DFT results

formula; symmetry; case; functional; remark; result; measured
ordered TiMnCoGa0.5Al0.5; P-4m2, no. 115; -; PET-OMat-S (machine-learned potential); -; volume 13 Å^3/atom; -
C4H7I2NS2; Cc, no. 9; at p = 5 GPa; HSE06+D3(BJ); doubtful; electron effective mass m* 3.06 m_0; -
FeIr2Zn; R-3m; spins up-up-down-down; HSE12s; -; net magnetic moment μ 0.0 μB/atom; -
RhSnTe; P2_1/c, no. 14; -; HSE06 hybrid DFT; -; "theoretical Eg (direct) 0.692 eV; median energy of optical excitations 2.586 eV"; -
CoPtNi2Si5; Imm2, no. 44; -; HSE06 hybrid DFT; -; mean density of states in a window of roughly ±0.2 eV centred on EF 0.269 states/eV per atom; -
AuAlGeSe4; I-4; -; DFT-LDA; -; volume 24 Å^3/atom; -
BaSrAgSb; F-43m, no. 216; -; r2SCAN meta-GGA; -; E_form -0.8 eV atom⁻¹; -
TiNiSi-type TiPtGe; -; +1.5% shear deformation between [001] and [100]; r2SCAN meta-GGA; doubtful: the average over energy may be far from the value at the Fermi level itself, and can even change the other way; mean density of states in a window of roughly ±0.4 eV centred on EF 0.401 states/eV per atom; -
NaBaLaBr6; P3, no. 143; -; AM05; -; theoretical Eg (direct) 3.133 eV; -
BeCaO2; I-42d; +1% biaxial strain in the (001) plane; PET-OMat-S (machine-learned potential); -; volume 10 Å^3/atom; -
HfSc2Zn3; P4/mmm, no. 123; -; r2SCAN meta-GGA; -; volume 18 Å^3/atom; -
mercuric fluoride; Pnma, no. 62; -; DFT-LDA; -; K0 123 GPa; HgF2 (Fm-3m): bulk modulus 94.4 GPa (powder, high-pressure X-ray diffraction)
TaCrPt6; P-6m2, no. 187; -; r2SCAN meta-GGA; doubtful: two programs disagree under PBEsol; "mean nearest-neighbor separation 2.778 Å; unit cell dimension a 5.564 Å"; -
Ce2Ru2Al2C; C2/m; -1.5% uniaxial strain along [100]; SevenNet-0 (machine-learned potential); -; volume 19 Å^3/atom; -
B4P2AsSb; P3m1, no. 156; -; HSE12; -; "strong-absorption onset (α = 10 μm⁻¹) 3.971 eV; reflectance (589 nm) 25.78 %; n at 589 nm 3.063; imaginary refractive index (589 nm) 0.001; n at 193 nm 4.356; imaginary refractive index (193 nm) 3.790"; -
TiNi6Pb; P4/mmm, no. 123; -; r2SCAN meta-GGA; -; volume 12 Å^3/atom; -
BaSrHfS4; Cmmm, no. 65; biaxially strained by -0.5% in the (001) plane; r2SCAN+SOC; doubtful; electron effective mass m* 0.27 m_0; -
Ca2V2Ni11Pd; I4/mmm, no. 139; -; BEEF-vdW; -; mean density of states in a window of roughly ±0.4 eV centred on EF 0.914 states/eV per atom; -
Co5CuAl6; Cmmm, no. 65; -; GGA-PBEsol; -; net magnetic moment μ 0.0 μB/atom; -
ordered Cd0.875Zn0.125Se0.125Te0.875; R3m, no. 160; biaxially strained by +2% in the (0001) plane; HSE06 hybrid DFT; -; theoretical energy band gap 1.2 eV; -
Ru6CoSi7; P4/mmm, no. 123; -; HSE06 hybrid DFT; -; theoretical energy band gap 0.0 eV; -
CuAlOSe; P4/nmm, no. 129; -; HSE03; -; theoretical energy band gap 0.0 eV; -
LiSc2BiO6; R3, no. 146; under biaxial strain of -2.25% in the (0001) plane, other dimensions fixed; HSE06 hybrid DFT; -; electron effective mass m* 0.76 m_0; -
V6MoRu; P4/mmm; -; RPA@r2SCAN; -; E_form -0.2 eV atom⁻¹; -